Simulation summary

[HSE06] CdI2 (No. 160): calculated smallest direct gap = 3.39 eV [experimental value: CdI2 (P63mc): smallest direct gap 3.8 eV (at an unstated temperature, by optical reflectivity, on a single crystal)]